Computed values

Crystal	Space group	Case	Functional	Remark	Result	observed
rock-salt hafnium nitride	-	-	PW91	-	volume per atom 11.8 Å^3/atom	volume = 11.53 Å³/atom (diffraction)
tetragonal K2TaSbO6	P4/mmm	-	PBEsol	-	G_H 124.1 GPa; Hill Young's modulus E_H 302.8 GPa; Hill-averaged Poisson ratio 0.220; polycrystalline longitudinal sound velocity 7.413 km s⁻¹; v_t (polycrystal) 4.441 km s⁻¹	-
monoclinic Mo2SSe2Te	Cm	-	PBE+D3(BJ)	-	lattice parameter a 26.32 Å; lattice parameter b 3.296 Å; unit-cell parameter c 5.704 Å; mass per unit volume 7.005 g/cc; mean distance to the closest neighbouring atom 2.520 Å; conventional unit-cell parameter β 102.5 °	-
orthorhombic Ge2NI	Pmn21	-	HSE06@PBE	-	calculated energy band gap 1.23 eV	-
MgZnO2	P-4m2	-2% biaxial strain in the (001) plane	SevenNet-l3i5 (machine-learned potential)	-	volume per atom 12.2 Å^3/atom	-
GeSiP2	R3m	-	rev-vdW-DF2	-	hole effective mass m_h* harmonically averaged over directions 0.506 m_e	-
SrSe2	I4/mmm	-	PBEsol	-	volume per atom 28.8 Å^3/atom	-
TaWCo6	P-6m2	spins ferromagnetic	PBE	-	DOS within ~0.2 eV of E_F 0.870 states/eV per atom; spin polarization near the Fermi level 12.81 %; highest spin moment of any atom 0.365 μB	-
trigonal SnSi2C3	P3m1	-	SevenNet-l3i5 (machine-learned potential)	-	E_f 0.37 eV atom⁻¹	-
rhombohedral InGaO3	R32	-	PBE	without LO-TO splitting	highest optical phonon frequency at Γ 598 cm⁻¹	-
trigonal TiPtS4	P3m1	-	PBE+D3(BJ)	without LO-TO splitting	highest optical phonon frequency at Γ 360 cm⁻¹	-
orthorhombic MoCrO6	Amm2	(001) plane strained biaxially by +1.5%	r2SCAN	doubtful	energy relative to the unstrained structure 3.215 meV atom⁻¹	-
AlGaO3	R3c	+0.5% uniaxial strain along [0001]	PBEsol	-	calculated energy band gap 3.85 eV	AlGaO3 (alloy, R-3c): band gap = 6.45 eV (film, XPS energy-loss onset)
AgTaW2	Cmm2	-	EAM (force field)	without LO-TO splitting	highest optical phonon frequency at Γ 211 cm⁻¹	-
HgZnTe2	P-4m2	-1.5% uniaxial strain along [110]	Stillinger-Weber (force field)	-	lowest Γ-point phonon frequency excluding acoustic modes (imaginary reported as negative) 63.51 cm⁻¹	-
monoclinic Ga3Al3As5Sb	Cm	(001) plane strained biaxially by -1%	MACE-MPA-0+D3(BJ) (machine-learned potential)	-	energy relative to the unstrained structure 2.293 meV atom⁻¹; avg. in-plane stress (+ = tension) -1.574 GPa	-
tetragonal silica (SiO2)	I41/amd	-	PBE	-	lowest Γ-point phonon frequency excluding acoustic modes (imaginary reported as negative) 331.7 cm⁻¹; mean clamped-ion dielectric constant 3.272	SiO2 (α-quartz, P3121): electronic permittivity = 2.4
hexagonal Ge3Si3N8	P-6	(0001) plane strained biaxially by -2%	PBE	-	lattice parameter a 7.733 Å; unit-cell parameter c 3.044 Å; mass per unit volume 4.363 g/cc; mean distance to the closest neighbouring atom 1.759 Å; shortest bond length from N to its first coordination sphere 1.722 Å; longest N bond length in the first coordination shell 1.849 Å	-
orthorhombic Pt4GeSi	Pmmn	-	r2SCAN	doubtful: it includes the strain energy of another functional's geometry	E_f -0.33 eV atom⁻¹	-
CaSn3O4	-	sheet	PBEsol	doubtful	IP 3.70 eV	-
rhombohedral Cd2Mg3S4Te	R3m	-	PBE	-	calculated energy band gap 0.36 eV	-
monoclinic In4S5Se	C2	under uniaxial strain of -0.5% in the [100] direction	PW91	-	calculated E_g^dir 0.508 eV	-
sinoite (disilicon dinitride oxide)	-	under uniaxial strain of -2.4% in the [100] direction	HSE06@PBE	-	calculated energy band gap 6.79 eV	-
orthorhombic ZrNb2N3	Immm	-	r2SCAN	-	volume per atom 11.2 Å^3/atom	-
orthorhombic mercury thiogallate (HgGa2S4)	Aem2	-	HSE06@PBE	-	calculated energy band gap 2.01 eV	HgGa2S4 (phase not stated): band gap = 2.84 eV (direct)
lead chloride (PbCl2)	-	2D form	PET-OMAD-S (machine-learned potential)	-	in-plane ⟨Y_2D⟩ 14.04 N/m	-
cubic BST50 (BaSrTi2O6)	Fm-3m	(001) plane strained biaxially by +1.5%	GLLB-SC	-	conduction-band effective mass 0.78 m_e	-
chalcopyrite cadmium silicon arsenide	-	(001) in-plane biaxial strain of +4.5%, no out-of-plane cell relaxation	PBE+D3(BJ)	without LO-TO splitting	highest optical phonon frequency at Γ 348 cm⁻¹	-
WMo2Si6	C222	+1.6% uniaxial strain along [010], other dimensions held	PBEsol	-	energy relative to the unstrained structure 4.304 meV atom⁻¹; uniaxial tensile stress (negative in compression) 6.492 GPa	-
orthorhombic In2ClI	Amm2	-	r²SCAN+rVV10	-	conduction-band effective mass 0.26 m_e	-
PdNi	R-3m	-	rSCAN	-	DOS within ~0.2 eV of E_F 0.918 states/eV per atom; avg. Fermi velocity v_F 3.707 10⁵ m/s; spin polarization near the Fermi level -70.35 %; highest spin moment of any atom 0.949 μB	-
cubic Al2SbAs	F-43m	-	PBEsol	-	volume per atom 26.1 Å^3/atom	-